r2SCAN run on YRh2PdB in P4/mmm finished: electron occupation of the 2p subshell per boron atom = 2.4, occupied B 2p band center relative to the Fermi level = -4.83 eV
r2SCAN run on Co2RhIr2 in P-3m1 finished: interband imaginary permittivity ε″ at 3 eV = 18, interband imaginary permittivity ε″ at 5 eV = 5.5
r2SCAN run on ScPt7Si2 in I4/mmm finished: interband imaginary permittivity ε″ at 0.5 eV = 64, interband imaginary permittivity ε″ at 0.75 eV = 45, interband imaginary permittivity ε″ at 1 eV = 27, interband imaginary permittivity ε″ at 1.25 eV = 22, interband imaginary permittivity ε″ at 1.5 eV = 23, interband imaginary permittivity ε″ at 2 eV = 27
r2SCAN shifted to the HSE06 gap run on CsAc2(IO6)(O2) in P2/m finished: direct optical absorption onset E_onset at 1 μm⁻¹ = 4.62 eV, calculated excess of the optical onset over the energy gap = 1.00 eV, direct optical absorption onset E_onset at 10 μm⁻¹ = 5.39 eV, direct optical absorption coefficient α at λ = 589 nm = 0.00 per μm, ideal solar cell efficiency η (thickness L = 0.5 μm, direct absorption) = 0.0 %
r2SCAN run on TiAuSi2 in Cmcm finished: worst-axis resistivity scaling figure of merit ρ0 × λ = 26.2 ×10⁻¹⁶ Ω m²
r2SCAN run on Mg8Au2In in C2/m finished: interband imaginary permittivity ε″ at 0.5 eV = 117, interband imaginary permittivity ε″ at 0.75 eV = 74, interband imaginary permittivity ε″ at 1 eV = 48, interband imaginary permittivity ε″ at 1.25 eV = 41, interband imaginary permittivity ε″ at 1.5 eV = 32, interband imaginary permittivity ε″ at 2 eV = 15
r2SCAN run on SrRh3Si7 in R-3c finished: plasma frequency ωp = 2.43 eV, rms band velocity at the Fermi level = 3.65 ×10⁵ m/s, ρ·λ = 32.1 ×10⁻¹⁶ Ω m², minimum plasma frequency = 2.03 eV, maximum plasma energy ħω_p = 2.61 eV, ρ0λ along the best axis = 27.6 ×10⁻¹⁶ Ω m²
r2SCAN+rVV10 run on Tl2AgHgCl6 in C2/m finished: volume per atom = 27.5 Å^3/atom
r2SCAN run on Bi3O4F in C2 finished: electron occupation of the 2p subshell per fluorine atom = 5.7, centre of gravity of the occupied F 2p states with respect to the top of the valence band = -3.31 eV
r2SCAN run on NaSrLaH6 in P3 finished: density-of-states mass of conduction electrons = 1.8 m_e, effective density of states at the conduction band edge at 300 K = 6.1e+19 cm⁻³, energy distance from the lowest conduction band to the next = 0.52 eV, valence-band hole effective mass = 2.5 m_e, mdh* = 6.1 m_e, valence band effective density of states Nv at 300 K = 3.8e+20 cm⁻³
r2SCAN+rVV10 run on La3MnBi5 in P63/mcm finished: bulk modulus K = 56 GPa
r2SCAN+U run on Mn2O3 in R-3 finished: elastic modulus c15 = 4.8 GPa
r2SCAN run on RhAu3Zn4 in P4/mmm finished: real permittivity ε′ at 633 nm = -16, imaginary permittivity ε″ at 633 nm = 13
r2SCAN run on MgCo2Sn2 in Pmmn finished: density of states at the Fermi level with spin-orbit coupling = 0.55 per eV per atom
r2SCAN+U run on Ra2YUO6 in I4/m finished: density-of-states mass of conduction electrons = 7.8 m_e, effective density of states at the conduction band edge at 300 K = 5.5e+20 cm⁻³, spacing of the two lowest conduction bands in the spin channel of the CBM = 0.02 eV, mdh* = 31 m_e, valence band effective density of states Nv at 300 K = 4.4e+21 cm⁻³, E(VB) − E(VB−1) in the spin channel of the valence-band maximum = 1.33 eV
r2SCAN run on BaOs2O6 in P-31m finished: average Bader volume of Ba = 25.9 Å^3, average Bader volume of Os = 11.2 Å^3, average Bader volume of O = 14.8 Å^3
r2SCAN run on Cr2S3 (chromic sulfide) in R-3c finished: net spin moment = 1.20 μ_B/atom
r2SCAN run on Zr2Ni9Sn in P4/mmm finished: average Bader volume of Zr = 12.0 Å^3, average Bader volume of Ni = 12.6 Å^3, average Bader volume of Sn = 14.9 Å^3
r2SCAN run on TaMn4Ir in F-43m finished: density of states at the Fermi energy = 0.60 per eV per atom
r2SCAN+rVV10 run on RbKZn2Cl6 in C2/c finished: electron occupation of the 3p subshell per chlorine atom = 5.7, centre of gravity of the occupied Cl 3p states with respect to the top of the valence band = -1.21 eV
r2SCAN run on Sc6Pt5Al in P2/m finished: interband imaginary permittivity ε″ at 3 eV = 6.3, interband imaginary permittivity ε″ at 5 eV = 15
r2SCAN run on Cr5Fe3 in Cmmm finished: Cr-3d N(EF) per eV per Cr atom = 0.15, Fe-3d N(EF) per eV per Fe atom = 0.63
r2SCAN run on HfFeGa in Amm2 finished: calculated Eg (with SOC) = 0.00 eV
r2SCAN+U shifted to the HSE06 gap run on Mg2CoNpO6 in R3 finished: index of refraction at 589 nm for light polarized perpendicular to the c-axis = 2.23, refractive index for 589 nm light polarised parallel to the c-axis = 2.25
r2SCAN+rVV10 run on C8H8Br2N2O3 in Cc finished: volume per atom = 10.8 Å^3/atom; vs experimental value: volume = 11.42 Å³/atom (173 K, diffraction)
r2SCAN run on Zr2CuAl in P4/mmm finished: abs. cross section per particle volume (small sphere in water, 400–700 nm) = 17 μm²/μm³, abs. cross section per particle volume (small sphere in water, 700–1350 nm) = 4.6 μm²/μm³
r2SCAN run on HfSn2 in Fddd finished: electron occupation of the 5d subshell per hafnium atom = 3.3, occupied Hf 5d band center relative to the Fermi level = -2.12 eV, electron occupation of the 5s subshell per tin atom = 1.4, occupied Sn 5s band center relative to the Fermi level = -7.50 eV, electron occupation of the 5p subshell per tin atom = 2.6, occupied Sn 5p band center relative to the Fermi level = -3.42 eV
r2SCAN run on CaAl2Sn2 in P-3m1 finished: density of states at the Fermi level with spin-orbit coupling = 0.15 per eV per atom
r2SCAN run on Y3Zr3NbN8 in R-3m finished: L* = 46, a* = -1, b* coordinate in CIELAB colour space = -26, C*ab = 26
r2SCAN+rVV10 run on Tl6I5Br in C2/m finished: average Bader volume of Tl = 33.6 Å^3, average Bader volume of I = 49.9 Å^3, average Bader volume of Br = 39.8 Å^3
r2SCAN run on LaIr2Al2 in P4/nmm finished: plasma frequency ωp = 3.85 eV, rms band velocity at the Fermi level = 5.12 ×10⁵ m/s, ρ·λ = 17.5 ×10⁻¹⁶ Ω m², minimum plasma frequency = 3.32 eV, maximum plasma energy ħω_p = 4.08 eV, ρ0λ along the best axis = 15.3 ×10⁻¹⁶ Ω m²
r2SCAN+U run on monoclinic manganese metagermanate finished: net spin moment = 0.00 μ_B/atom